Calculated properties

## VCoCa$_{6}$N$_{6}$ [R3]
r2SCAN meta-GGA results
shear modulus: 56 GPa
Young's modulus: 138 GPa

## TlInS2 [C2/c]
r2SCAN+rVV10 results
binding energy of a hydrogen-like acceptor: 12.2 meV
orbital radius of a hydrogen-like acceptor: 21.2 Å
binding energy of a hydrogen-like donor: 6.4 meV
orbital radius of a hydrogen-like donor: 40.6 Å
static permittivity that screens a point charge: 27.2

## In$_{2}$CaSe$_{4}$ [R-3m]
HSE06+D3 results
calculated least direct gap: 0.92 eV
density: 4.95 g/cm³

## Ni$_{12}$Mg$_{11}$CuO$_{24}$ [C2/m]
r2SCAN+U results
density: 5.34 g/cm³
energy above competing phases: 14 meV/atom

## Nb$_{2}$N$_{3}$ [P4$_{2}$/nmc]
r2SCAN meta-GGA results
calculated band gap: 0.00 eV

## TlLiNaRbF$_{6}$ [P2$_{1}$/c]
r2SCAN meta-GGA results
shear modulus: 17 GPa
Young's modulus: 43 GPa

## Al$_{2}$OsFeTa$_{2}$ [P2$_{1}$/m]
r2SCAN meta-GGA results
net magnetic moment: 0.40 μB/atom

## Rh$_{2}$Ru$_{2}$Y$_{5}$ [I4/mmm]
r2SCAN+rVV10 results
net magnetic moment: 0.00 μB/atom

## CuInSe$_{2}$ (copper indium diselenide) [P2/m]
r2SCAN+rVV10 results
mean surface energy of the equilibrium shape: 0.29 J/m²
share of the equilibrium shape on its main form of face: 49 %
flatness of the equilibrium shape: 1.64
elongation of the equilibrium shape: 1.76
sphericity of the equilibrium shape: 0.77
formation energy of a 5 nm particle: -0.385 eV per atom

## HgS (mercury sulfide) [Pm-3n]
HSE06 hybrid DFT results
calculated band gap: 0.65 eV
experimental value: HgS (P3221): band gap = 2.0 eV

## YCeN$_{2}$ [R-3m]
DFT (PBEsol) results
volume: 14.9 Å³/atom

## Zr3GeO8 [I-42m]
r2SCAN meta-GGA results
electronic permittivity by r2SCAN: 4.78

## Y2Ta3Ge4 [P21/c]
r2SCAN meta-GGA results
mean energy of a set of vacancies: 2.37 eV

## SrY2Al8C8 [P2/m]
r2SCAN meta-GGA results
net magnetic moment: 0.00 μB/atom

## Sn$_{13}$Pd$_{20}$ [C2]
r2SCAN meta-GGA results
density: 10.51 g/cm³
energy above competing phases: 20 meV/atom
cohesive energy: 4.27 eV/atom
states at Fermi level: 0.33 per eV per atom

## VTcSi4 [P21/m], (210) surface
r2SCAN meta-GGA results
surface energy: 2.23 J/m2